With hybrid DFT (HSE06), we obtain for Lu2Cu2O5 in Pna21 a cell volume per atom of 13 A^3/atom. Experimentally, it has a volume of 12.50 Å³/atom (diffraction). Calculations on Ti8O13 in R-3 with DFT (r2SCAN) yield an elongation of the Wulff shape of 1, a Wulff shape flatness of 1.08, a fraction of the Wulff shape covered by the predominant {hkl} family of 78 %, an area-weighted mean surface energy from the Wulff construction of 0.83 J/m2, an E_f of a 5 nm nanoparticle of -3.104 eV atom⁻¹ and a sphericity of the Wulff shape of 0.86. Calculations on the (101) surface of TiCoSi in Pnma with DFT (r2SCAN) (remark: on (101), N next to Ti, H to Co and Ti) yield a r²SCAN barrier height ΔE‡ for dissociating adsorbed NH3 of 0.59 eV and a r2SCAN TS energy for NH3 dissociation relative to the gas-phase molecule and clean surface of -0.69 eV. Calculations on Zr4CuAl(101) in I422 with DFT (r2SCAN) yield a surface energy γ of 1.8 J/m2. Calculations on SrTiSi2O7 in Cmcm with DFT (r2SCAN) yield a formation energy of -3.2 eV atom⁻¹. Calculations on Y5Si4 in P2_1/c with DFT (r2SCAN) yield a net magnetization of 0.0 μB/atom. With DFT (r2SCAN), we obtain for HfVGe in I4/mmm a formation energy of -0.7 eV atom⁻¹. With derived from HSE06, and from the study of doping limits (r²SCAN, against HSE06's band edges), we obtain for kesterite-type copper magnesium tin selenide a separation of the n-type and p-type Fermi-level pinning energies of 0.47 eV.